DFT results

Task: estimate the GW (G₀W₀@PBE) result for Mg1 O2 Zn1 (#160).
Answer: calculated minimum direct energy gap 3.369 eV
In the lab, Mg1 O2 Zn1 (alloy, P63mc) shows a band gap of 4.5 eV (film).